Simulation summary

hybrid DFT (HSE06) run on YInS3 (P21/m) finished: computed band gap = 3.08 eV
hybrid DFT (HSE06) run on GaCdPS (R3m, #160) finished: computed band gap = 2.13 eV
r²SCAN+rVV10 run on HgNa2S2 (Pbca, #61) finished: computed band gap = 2.60 eV
hybrid DFT (HSE06) run on BiSrSe2F (P2_1/m, #11) finished: computed band gap = 0.98 eV
DD-r²SCANH with spin-orbit coupling run on CoSbS (P2_13, #198) finished: computed band gap = 1.02 eV; vs observed: CoSbS (Pbca): band gap = 0.62 eV (single crystal, 10 K, absorption edge in optical conductivity)
hybrid DFT (HSE06) run on chalcopyrite-type CuPN2 finished: computed band gap = 3.29 eV
DFT (r2SCAN) run on Tb2EuS4 (I-42d, #122) (remark: 4f levels left out) finished: computed band gap = 0.29 eV
hybrid DFT (HSE06) run on SrSi4O9 (P321) finished: computed band gap = 6.63 eV
hybrid DFT (HSE06) run on InCd2AgS4 (I-42m, #121) finished: computed band gap = 1.76 eV
hybrid DFT (HSE06) run on BiMg2O6P (Cmcm, #63) finished: computed band gap = 5.08 eV
hybrid DFT (HSE06) run on Ga2Sb2C4N2H16S7 (C2/c) finished: computed band gap = 3.56 eV
hybrid DFT (HSE06) run on WSc6O12 (R-3, #148) finished: computed band gap = 4.68 eV